crystal, space group, case, theory, remark, result, experiment
Nb4AlC3, P63/mmc, -, HSE06+D3, -, shear modulus of a randomly oriented polycrystal 181 GPa; polycrystalline Young's modulus E 439 GPa; isotropic Poisson ratio ν 0.216; elastic stiffness coefficient c11 504 GPa; elastic stiffness coefficient c12 144 GPa; elastic stiffness coefficient c13 154 GPa, "shear modulus 127 GPa, Young's modulus 306 GPa (413 MAX phase), Poisson's ratio 0.2 (413 MAX phase)"
Cs3Sb2Br9, "P-3m1, #164", r2SCAN+rVV10 optimized structure, CAM-B3LYP, -, calculated minimum direct energy gap 4.78 eV, "optical gap 2.66 eV (powder, exciton absorption peak)"
cubic Tl2O3, -, -, RPBE, -, cell parameter a 10.882 Å, "a = 10.59 Å (D5_3 (bixbyite type), diffraction)"
NdB6, Pm-3m, -, r2SCAN+rVV10, -, cell volume per atom 10.0 A^3/atom, volume 10.05 Å³/atom (diffraction)
Mn3O4, "I4_1/amd, #141", -, LDA, -, elastic stiffness coefficient c33 289 GPa; elastic stiffness coefficient c44 37.5 GPa; elastic stiffness coefficient c66 37.5 GPa, -
BiTeI, "P3m1, #156", -, GGA-PBE, the highest of several in any direction, ν_LO(Γ) 147 cm⁻¹, -
VYO4, "I4_1/amd, #141", -, "PET-MAD, harmonic, on a structure that the potential relaxed and DFT didn't", without LO-TO splitting, highest phonon wavenumber at q = 0 (without LO–TO splitting) 882 cm⁻¹, "highest zone-centre phonon 891 cm⁻¹ (powder, FT-Raman)"
RbCoF3, Pm-3m, -, rVV10, -, local spin moment on Co 2.50 Bohr magnetons, "RbCoF3 (phase not stated): ordered moment 3 μB (for Co, 4.2 K)"
chrysoberyl (Al2BeO4), -, -, optB88-vdW, -, shear modulus of a randomly oriented polycrystal 152 GPa; polycrystalline Young's modulus E 372 GPa; isotropic Poisson ratio ν 0.220; elastic stiffness coefficient c11 416 GPa; elastic stiffness coefficient c12 118 GPa; elastic stiffness coefficient c13 103 GPa, "shear modulus 160 GPa (single crystal, aggregate average of measured single-crystal elastic constants), Young's modulus 446 GPa, Poisson's ratio 0.3"
CaSnO3, Pnma, -, B3LYP, -, cell volume per atom 12.7 A^3/atom, volume 12.42 Å³/atom (diffraction)
ZnBr2, I41/acd, -, optB88-vdW, -, cell parameter a 11.238 Å; lattice constant c 22.064 Å, "a = 11.434, c = 21.8 Å"
spinel ZnGa2O4, Fd-3m, -, GGA-PBEsol, -, cell parameter a 8.350 Å, a = 8.323 Å (spinel)